Computed values

crystal  space group  system  functional  remark  result  experimental value
RuVO4  No. 65  -  PBE  -  bulk modulus B 244 GPa  -
Rb2TcOF4  No. 63  -  r2SCAN  -  ΔH_f -2.7 eV/atom  -
ZrCo5  P6/mmm  -  r2SCAN  -  theoretical energy band gap 0.0 eV  -
ZrSeCl  P-1  -  HSE06  -  theoretical energy band gap 0.0 eV  -
SrHfO3  No. 167  start: r²SCAN  G0W0@r2SCAN  -  min. E_g^dir (G0W0, r2SCAN start) 6.47 eV; energy of the minimum direct gap above E_g in r²SCAN-based G₀W₀ 0.05 eV  SrHfO3 (Pnma): band gap = 6.1 eV (film, spectroscopic ellipsometry)
CoAlO3  No. 161  nonmagnetic calculation  r2SCAN+U  -  ρ_calc 5.22 g/cc  -
CaFeN  No. 131  -  r2SCAN  -  absolute DOS spin polarization at E_F 0.0 %  -
V2SiO4  No. 62  -  r2SCAN+U  the magnetic order is undecided  net spin moment 0.0 μB per atom  -